DFT results

PtSeTe (P3m1, No. 156), P atom occupying a Se lattice site, 16.7% P substitution by LDA+SOC → density of states within about 0.4 eV of the Fermi energy 0.307 states/eV per atom
wurtzite aluminium phosphide, Pb atom occupying an Al lattice site, 1-in-18 replacement by PBEsol (remark: doubtful) → net spin magnetisation per cell 0.233 μB, maximum site-projected spin moment 0.021 μB
ordered AlTe$_{0.25}$Se$_{0.5}$S$_{0.25}$ (P3m1, No. 156), +0.75% biaxial strain in the (0001) plane, indexed on the ordered cell by PBE+D3(BJ) → unit-cell parameter a 3.799 Å, c-axis lattice parameter 16.23 Å
ZnCl$_{2}$ (zinc dichloride) (P4$_{2}$/nmc, No. 137), 2D form, 5-layer by r²SCAN+D3(BJ) → E$_{vac}$ − E$_{VBM}$ 8.03 eV
rhombohedral barium titanium oxide, Sn atom occupying a Ti lattice site, 1-in-7 replacement by PBE → unit-cell parameter a 5.761 Å, c-axis lattice parameter 7.094 Å, mean dopant–neighbour distance over the 3 closest atoms 2.075 Å, relative change in volume per atom 0.845 %
YNb$_{2}$V$_{4}$Sn$_{6}$ (C222, No. 21) by SCAN (remark: doubtful: it includes the strain energy of another functional's geometry) → formation enthalpy -0.33 eV per atom
ordered Ge$_{1.5}$Si$_{1.5}$N$_{4}$ (Pm, No. 6), Ga atom occupying a Ge lattice site (site 2 of 3), 1-in-6 replacement by PBE → unit-cell parameter a 7.892 Å, b-axis lattice constant 3.015 Å, c-axis lattice parameter 7.923 Å, mean dopant–neighbour distance over the 4 closest atoms 1.889 Å, relative change in volume per atom 0.959 %
ordered KTa$_{0.5}$Nb$_{0.5}$O$_{3}$ (Pm, No. 6), neutral K vacancy defect, 30 atoms per supercell, pure elements as reference by MACE-MPA-0 (machine-learned potential) → formation energy 3.57 eV
ordered Sn$_{0.0625}$Si$_{0.25}$Ge$_{0.6875}$ (Pm, No. 6) by SevenNet-l3i5 (machine-learned potential) → formation enthalpy 0.04 eV per atom
GeSi5 (P-1), neutral Ge vacancy, 24-atom cell by PBE (remark: doubtful: the cell, or its vacuum, may be too small for this result) → average outward relaxation of the first-neighbor shell around the defect 0.160 Å, maximum host-atom displacement 0.794 Å
TiSnSe$_{4}$ (P-3m1, No. 164), neutral Ti vacancy defect, 24-atom supercell by revTPSS → density of states within about 0.4 eV of the Fermi energy 0.304 states/eV per atom
TaSiAs (P4/nmm, No. 129), (100) surface plane, film 5.2 angstroms in thickness by PBEsol → surface energy 2.24 J/m2
ordered GaTe$_{0.5}$Se$_{0.5}$ (P-3m1, No. 164), 2D form, 2-layer by HSE06 → theoretical band gap 1.84 eV [experimental value: GaTe0.5Se0.5 (alloy, monoclinic, C2/m): band gap = 1.8 eV (nanostructure, photoluminescence)]
Au$_{5}$Sb (R32, No. 155), Pb atom occupying a Sb lattice site, 1-in-4 replacement by PBEsol → unit-cell parameter a 5.175 Å, c-axis lattice parameter 14.14 Å, mean dopant–neighbour distance over the 12 closest atoms 2.996 Å, relative change in volume per atom 0.494 %
ordered In$_{0.5}$Ga$_{0.5}$AlO$_{3}$ (Cm, No. 8), neutral Al vacancy defect (4-fold site), 30-atom supercell by HSE06 → theoretical largest gap near E$_{F}$ 1.976 eV, theoretical electronic gap between occupied and empty levels 1.168 eV, net spin magnetisation per cell 3 μB, maximum site-projected spin moment 0.700 μB
W2CSi (P-6m2) by PET-MAD-S 1.6 (machine-learned potential) → lowest ω$_{opt}$(Γ) (< 0 if imaginary) 139.7 1/cm
awaruite (Ni$_{3}$Fe), (111) surface plane, film 6.0 angstroms in thickness by PBEsol → surface energy 2.40 J/m2
SnSi$_{2}$CGe$_{2}$ (Imm2, No. 44), (010) surface plane, film 3.8 angstroms in thickness by PBEsol → nearest-neighbor distance averaged over all atoms 2.276 Å, extent of the slab's atomic coordinates along the surface normal 2.983 Å, minimum interatomic distance 1.934 Å
ordered Ca$_{0.25}$Sr$_{0.75}$ (Pm-3m, No. 221), (111) surface plane, film 13.6 angstroms in thickness by PBE → vacuum work function 2.65 eV
Ga$_{3}$P$_{2}$As (I-4m2, No. 119), (100) surface plane, film 5.8 angstroms in thickness by LDA → surface energy 0.97 J/m2
Co$_{6}$Pd (C2/m, No. 12), (100) surface plane, film 3.9 angstroms in thickness by PBEsol → net magnetization 1.64 μ_B/atom
Ge$_{2}$SiN$_{4}$ (Pm, No. 6), Al atom occupying a Ge lattice site (site 2 of 4), 1-in-8 replacement by PBE (remark: doubtful) → net spin magnetisation per cell 0.000 μB, maximum site-projected spin moment 0.000 μB
ordered AlP$_{0.2}$As$_{0.6}$Sb$_{0.2}$ (P1, No. 1), neutral Al vacancy defect (next to 1 As, 2 P and 1 Sb), 30-atom supercell by PBEsol → theoretical largest gap near E$_{F}$ 0.516 eV, theoretical electronic gap between occupied and empty levels 0.000 eV
InBTeF$_{4}$ (F-43m, No. 216) by PBE → density of states within about 0.4 eV of the Fermi energy 0.170 states/eV per atom
Sn$_{3}$ZnO$_{4}$ (Pmm2, No. 25), 2D form, 2-layer by PBEsol (remark: doubtful) → EA 3.63 eV
Ta$_{2}$CuPtAl$_{4}$ (Cmmm, No. 65) by WC → density of states within about 0.4 eV of the Fermi energy 0.953 states/eV per atom
clausthalite (lead(II) selenide), (001) surface plane, film 15.3 angstroms in thickness by PBEsol → nearest-neighbor distance averaged over all atoms 2.933 Å, extent of the slab's atomic coordinates along the surface normal 12.08 Å, minimum interatomic distance 2.883 Å
CrAlO$_{2}$Cl$_{2}$ (Pmm2, No. 25), Mn atom occupying a Cr lattice site, 1-in-4 replacement by rev-vdW-DF2 → substitutional energy 0.77 eV
Au (gold), neutral N interstitial defect, 27-atom supercell by PBE (remark: doubtful) → density of states within about 0.4 eV of the Fermi energy 0.408 states/eV per atom
ordered Ta$_{0.5}$Nb$_{0.5}$ (Cmmm, No. 65), (010) surface plane, film 18.5 angstroms in thickness by optB88-vdW → density of states within about 0.2 eV of the Fermi energy 1.343 states/eV per atom
ordered Mg$_{0.75}$Zn$_{0.25}$O (R-3m, No. 166), neutral Mg antisite on the Zn site, 32 atoms per supercell, pure elements as reference by r2SCAN (remark: doubtful: it includes the strain energy of another functional's geometry) → formation energy -2.95 eV
molybdic oxide-II (P2$_{1}$/m, No. 11) by r²SCAN+rVV10 → unit-cell parameter a 3.906 Å, b-axis lattice constant 3.677 Å, c-axis lattice parameter 7.077 Å [experimental value: a = 3.954, b = 3.687, c = 7.095 Å (on the paper's own axes)]